Simulation summary

[GGA-PBEsol] MgZn2O3 (space group No. 156), neutral Mg monovacancy (V_Mg) (site 2 of 2), 36-atom cell: mean outward shift of the defect site's first shell of neighbours = 0.283 Å, largest shift of a host atom = 0.551 Å
[PET-OMAD-S (machine-learned potential)] ordered Zr0.5Ti0.5Se2 (space group No. 10) (remark: doubtful: it includes the strain energy of another functional's geometry): energy of formation = -1.2 eV/atom
[CHGNet 0.3.0+D3(BJ) (machine-learned potential)] tetradymite-type Sb2SeTe2, sheet, 1 layer: cleavage energy = 0.4 J/m2
[GGA-PBEsol] Pt4Al2P3I3 (space group P3m1): density of states within about 0.4 eV of the Fermi level = 0.355 states/eV per atom
[GGA-PBE] CrMnSe2 (space group P-3m1), (10-10) surface, 9.9 Å film (remark: not the ground state): net moment = 2.0 μB/atom
[r2SCAN meta-GGA] Li2TiF6 (lithium hexafluorotitanate) (space group No. 136), (001) surface, 4.5 Å film: calculated smallest direct gap = 5.356 eV
[GGA-PBEsol] ordered Cd0.2Zn0.8Te (space group No. 160): lowest optical phonon at the zone centre (negative if imaginary) = 22.16 cm⁻¹
[PET-OMAD-S (machine-learned potential)] rock-salt magnesium monoxide, (110) surface, 6.0 Å film: surface energy = 2.3 J/m2; vs experiment: MgO (Fm-3m): mean surface energy = 1 J/m² (298 K, in vacuum or inert gas)
[DFT-LDA] alpha-quartz BeF2 (space group P3121): calculated widest gap near the Fermi level = 8.184 eV, calculated gap between filled and empty levels = 8.184 eV
[TPSS] Sc9B3In2Sn (space group No. 164): calculated band gap = 0.0 eV
[PET-OMat-S (machine-learned potential)] marcasite iron ditelluride (space group No. 58): volume = 21 Å³/atom; vs experiment: volume = 21.44 Å³/atom (diffraction)
[r2SCAN meta-GGA] ordered Sn0.5Ge1.5SiN4 (space group No. 6), neutral N monovacancy (V_N) (site 1 of 8), 28-atom cell: net spin moment of the cell = 0.958 μB, largest spin moment on one atom = 0.175 μB
[HSE06@PBE] ordered In0.5Ga0.25Al0.25P (space group No. 156), (11-20) surface, 8.1 Å film: calculated smallest direct gap = 2.445 eV
[PET-OMat-S (machine-learned potential)] ordered W0.5Mo0.5N (space group No. 156): bulk modulus = 368 GPa
[GGA-PBE] Be3CuO4 (space group No. 38), Cl incorporated on the O sublattice (Cl_O) (next to 4 Be), 1 in 16 (remark: doubtful): density of states within about 0.4 eV of the Fermi level = 0.223 states/eV per atom, spin polarisation near the Fermi level = -53.65 %
[r2SCAN meta-GGA] Fe4NiPd3B8 (space group Cm): volume = 9 Å³/atom